rigid-ion Morse (force field) gives MgTiO3 (P4mm) (at 10 GPa) (remark: doubtful: it relaxed to a cell whose proportions differ from the given one's by over 8%) a volume of 10.8 Å³ per atom. In the lab, MgTiO3 (R-3) at ambient pressure shows a volume of 10.25 Å³/atom (diffraction).
r2SCAN+rVV10 gives GeSb2S2Te2 (R-3m) (remark: doubtful) a density of states within about 0.2 eV of the Fermi level of 0.034 states/eV per atom.
DFT-LDA gives Al4Ga3ScN8 (Cm) a hole mass (harmonic mean over directions) of 1.357 m_e.
DFT (PBE) predicts that KCsNO8I (I-4m2) (uniaxial strain ε = -1.2% along [110]) has an energy relative to the unstrained cell of 0.018 meV/atom and a uniaxial stress, positive in tension of -0.160 GPa.
DFT (PBEsol) predicts that YGaN2 (P3m1) has a shear modulus (Hill average) of 37.41 GPa, a Young's modulus (Hill average) of 102.3 GPa, an elastic constant C11 of 186.7 GPa, an elastic constant C12 of 90.48 GPa and an elastic constant C13 of 106.0 GPa.
DFT-LDA predicts that Na3PS2Se2 (Fmm2) has a hole mass (harmonic mean over directions) of 0.678 m_e.
DFT (PBEsol) gives MoW2GeSi5 (Cm) (biaxial ε∥ = +1%, (001) plane) a computed band gap of 0.00 eV.
MACE-MPA-0 (machine-learned potential) gives VSi (Cmmm) a lowest optical phonon at the zone centre (negative if imaginary) of 19.89 cm⁻¹.